HISS gives a freestanding sheet of monoclinic NbTe<sub>6</sub>Zr<sub>2</sub> (C2/m) (1-layer) a calculated band gap of 0.00 eV.
PBEsol+DMFT predicts that a (10-10)-oriented slab of Rb2LiCrI6 (roughly 14 angstroms thick, using the ordered phase's crystallographic axes) has a calculated band gap of 1.55 eV.
HISS gives the (111) surface of Rb2ZrBr6 (Fm-3m) (6.1 Å film) a calculated band gap of 4.65 eV.
r2SCAN meta-GGA predicts that orthorhombic Cr<sub>2</sub>InO<sub>12</sub>Sc<sub>3</sub> (Amm2) has a calculated band gap of 2.13 eV.
PBEsol+DMFT predicts that monoclinic Co<sub>2</sub>Mn<sub>4</sub>Pt<sub>3</sub> (C2/m) has a calculated band gap of 0.00 eV.
r2SCAN meta-GGA predicts that tetragonal As<sub>2</sub>Ni<sub>4</sub>P<sub>2</sub>Pd<sub>3</sub>Rh (I4mm) has a calculated band gap of 0.00 eV.
HSE06+D3 predicts that a freestanding sheet of monoclinic InSiTe<sub>3</sub> (C2/m) (1-layer) has a calculated band gap of 1.49 eV.
GGA-PBEsol predicts that the (11-20) surface of Cs3K2AuAs2 (R-3m) (11.9 Å film) has a calculated band gap of 0.37 eV.
HSE06 hybrid DFT predicts that the (11-20) facet of trigonal Al<sub>2</sub>C<sub>2</sub>Cr<sub>3</sub>W (P3m1) (film 5.7 angstroms in thickness) has a calculated band gap of 0.00 eV.
rVV10 gives a sheet of Hf2SSe3 (P21/m) (1 layer) a calculated band gap of 0.74 eV. When bulk Hf2SSe3 (alloy, P-3m1) is measured, the band gap is 1.35 eV (300 K, optical absorption edge).
GW (G0W0 from HSE06) predicts that orthorhombic CaCsH<sub>4</sub>Rb (Cmcm) has a calculated band gap of 5.93 eV.
GGA-PBEsol gives the (110) facet of tetragonal NiV (P4/mmm) (film 7.0 angstroms in thickness) a calculated band gap of 0.00 eV.
GGA-PBEsol gives a (100) surface slab of HfMn<sub>2</sub>P<sub>2</sub> (thickness t ≈ 8 Å (ordered-cell indices), Cr substitution at the outermost Mn sites) a calculated band gap of 0.00 eV.
sX-LDA predicts that Zr3S2Se4 (C2/m) has a calculated band gap of 0.80 eV.
DFT-LDA gives a sheet of 1T-TiS2 (P-3m1) (3 layers) a calculated band gap of 0.00 eV. In the lab, TiS2 (P-3m1) shows a band gap of 1.0 eV (film, 1 layer, ARPES).
r2SCAN meta-GGA gives the (101) surface of Zr5Ti4Ir4 (I4/m) (7.9 Å film) a calculated band gap of 0.00 eV.
HISS gives the (11-20) facet of trigonal HgSe<sub>2</sub>TeZn<sub>2</sub> (P3m1) (film 6.3 angstroms in thickness) a calculated band gap of 2.45 eV.
HSE06 hybrid DFT predicts that the (010) facet of orthorhombic Cl<sub>3</sub>MnTl (Pnma) (film 3.8 angstroms in thickness) has a calculated band gap of 5.05 eV.
HSE06+D3(BJ) predicts that monoclinic Sb<sub>2</sub>Se<sub>2</sub>Te<sub>3</sub> (Cm) has a calculated band gap of 0.44 eV.
GGA-PBEsol predicts that Na2SrCoO4(100) surface (I-4, tetragonal) (11.4 Å thin film) (remark: doubtful: the gap is so narrow that the bands may be crossed or inverted) has a calculated band gap of 0.07 eV.
HSE06 hybrid DFT predicts that Sr4Cu4Si7Ge (Cm) has a calculated band gap of 0.00 eV.
GGA-PBEsol predicts that MgMoO4 (P4/nbm) has a calculated band gap of 2.03 eV. In the lab, MgMoO4 (C2/m) shows a band gap of 4.97 eV (single crystal, optical absorption edge).
DFT-LDA gives tetragonal As<sub>2</sub>FeRhSr (I-4m2) a calculated band gap of 0.00 eV.
HISS gives PrZnSbO (P4/nmm) a calculated band gap of 1.16 eV.